Simulation summary

| Formula | Space group | Case | Functional | Remark | Result | measured |
|---|---|---|---|---|---|---|
| rock salt aluminium nitride | - | +1.2% biaxial strain in the (001) plane | r2SCANh | - | theoretical minimum direct band gap 7.085 eV | AlN (F-43m): smallest direct gap = 5.93 eV (film, spectroscopic ellipsometry) |
| CaZn2P2 | P-3m1 | - | DFT (PBEsol) | - | average volume per atom 18.6 A^3/atom | volume = 19.31 Å³/atom (diffraction) |
| orthorhombic PtTa | #51 | - | DFT-LDA | - | average volume per atom 15.6 A^3/atom | - |
| triclinic Tl2SiSe3 | #2 | -2.4% biaxial strain in the (001) plane | hybrid DFT (HSE06) | without LO-TO splitting | maximum zone-center phonon frequency (no LO-TO splitting) 465 1/cm | - |
| Ir4Cu3 | R3 | at 10 GPa | hybrid DFT (HSE06) | without LO-TO splitting | maximum zone-center phonon frequency (no LO-TO splitting) 244 1/cm | - |
| KAuO2 | Cmcm | - | DFT (PBEsol) | - | enthalpy of formation -0.85 eV atom⁻¹ | - |
| trigonal AlB2P2Sb | #156 | - | vdW-DF3-opt2 | - | theoretical minimum direct band gap 0.557 eV | - |
| cubic ordered Ge0.5Si2.5N4 | #216 | at 6 GPa | DFT (PBEsol) | - | average volume per atom 8.4 A^3/atom | - |
| trigonal Nb5TaS6 | #162 | +3% biaxial strain in the (0001) plane | DFT (PBEsol) | - | D(E) averaged from about 0.4 eV below to about 0.4 eV above E_F 0.620 states/eV per atom; mean in-plane stress σ_∥ (positive = tensile) 8.509 GPa | - |
| tetragonal PdPtNi2 | #123 | - | DFT (r2SCAN) | without LO-TO splitting | maximum zone-center phonon frequency (no LO-TO splitting) 233 1/cm | - |
| Hf2ZrSSe5 | P3m1 | - | r2SCAN+D3(BJ) | - | average volume per atom 24.8 A^3/atom | - |
| trigonal bismuth oxysulphide (Bi2O2S) | #164 | -1% biaxial strain in the (0001) plane | AM05 | - | strain-induced change in total energy 1.864 meV atom⁻¹; mean in-plane stress σ_∥ (positive = tensile) -1.567 GPa | - |